Simulation summary

We ran r2SCAN+rVV10 on CaV2O6 in C2/m and found that its atomic volume is 13.4 Å³ per atom.
We ran r2SCAN+rVV10 on In2GeS5 in C2/m and found that its atomic volume is 22.7 Å³ per atom.
When BaCu3SbO5 in P4/nmm is calculated with r2SCAN, the atomic volume is 19.1 Å³ per atom.
We ran r2SCAN+U on Na2CrF4 in P2_1/c and found that its atomic volume is 12.7 Å³ per atom. In experiments on it, the volume is 12.92 Å³/atom (diffraction).
We ran PBEsol on Ti3Ni8Zn5 in Pm-3m and found that its atomic volume is 12.0 Å³ per atom.
We ran r2SCAN on FeIn2Si in P42/mnm and found that its atomic volume is 19.3 Å³ per atom.
We ran r2SCAN+rVV10 on La3MoS6 in P2_1/c and found that its atomic volume is 22.9 Å³ per atom.
We ran r2SCAN+rVV10 on Bi2SO5 in C2 and found that its atomic volume is 14.2 Å³ per atom.
When CsCe(CN2)2 in C2/c is calculated with r2SCAN, the atomic volume is 19.8 Å³ per atom.
We ran r2SCAN on Ta4B3 in Cmcm and found that its atomic volume is 12.4 Å³ per atom.
We ran r2SCAN on VMn2 in P-3m1 and found that its atomic volume is 13.9 Å³ per atom.
When Rb3AgO(NO3)F in P-62m (spin-restricted) is calculated with r2SCAN, the atomic volume is 19.7 Å³ per atom.
We ran r2SCAN on Mn5AgGe4 in Cm and found that its atomic volume is 15.5 Å³ per atom.
When YGa3O6 in P2/c is calculated with r2SCAN, the atomic volume is 11.2 Å³ per atom.
When Na3BI6 in C2/m is calculated with r2SCAN, the atomic volume is 38.9 Å³ per atom.
When ZrPd2Pt in Cmcm is calculated with r2SCAN, the atomic volume is 16.1 Å³ per atom.
When Cu2As in Fm-3m is calculated with r2SCAN+rVV10, the atomic volume is 14.9 Å³ per atom. In experiments on Cu2As (P4/nmm), the volume is 14.21 Å³/atom (diffraction).
When CaPd5 in P6/mmm is calculated with r2SCAN, the atomic volume is 17.9 Å³ per atom. Experimentally, it has a volume of 16.15 Å³/atom (diffraction).
We ran r2SCAN on ordered Ta0.5Nb0.5C in R-3m and found that its atomic volume is 11.2 Å³ per atom.
We ran r2SCAN on HfTiReAu in P4/nmm and found that its atomic volume is 17.2 Å³ per atom.
When AuGaAl in R-3m is calculated with r2SCAN, the atomic volume is 18.3 Å³ per atom.
When AuTaO4 in P2/c is calculated with r2SCAN, the atomic volume is 12.6 Å³ per atom.
When CuZnFe4O8 in F-43m is calculated with r2SCAN+U, the atomic volume is 10.7 Å³ per atom.
When OsSe6 in P2_1 is calculated with r2SCAN+rVV10, the atomic volume is 24.6 Å³ per atom.